Calculated properties

formula & space group & case & theory & result & experiment \\
\hline
MgInCu4 & F-43m & - & MS-B86bl & V/N 14 Å³ per atom & - \\
FeCo2Mg4 & I4/mmm & - & MACE-MPA-0 (machine-learned potential) & lowest zone-centre optic mode frequency (negative when imaginary) -102.4 cm⁻¹ & - \\
AlAu6Pd & I4/mmm & constrained to the MgPdAu6 lattice & GGA-PBEsol & lowest zone-centre optic mode frequency (negative when imaginary) 48.32 cm⁻¹ & - \\
scandium niobate & C2/m & constrained to the AlNbO4 lattice & HSE & computed minimum direct energy gap 5.527 eV & unstrained ScNbO4 (monoclinic wolframite-type, P2/c): band gap = 4.8 eV (powder, UV-vis diffuse reflectance) \\
CaTi2Au3 & P4/mmm & - & MS1 & net magnetic moment μ 0.3 μB per atom & - \\
CuAl2-type NiTa2 & I4/mcm & ε_biax = -1% in the (100) plane & SevenNet-l3i5 (machine-learned potential) & V/N 16 Å³ per atom & unstrained NiTa2 (I4/mcm): volume = 15.69 Å³/atom (diffraction) \\
CuInPd4 & P3m1 & constrained to the Ag4CuIn lattice & HSEsol & computed energy gap 0.0 eV & - \\
magnesium silicon nitride & Cm & - & r²SCAN & ΔH_f -1.2 eV atom⁻¹ & - \\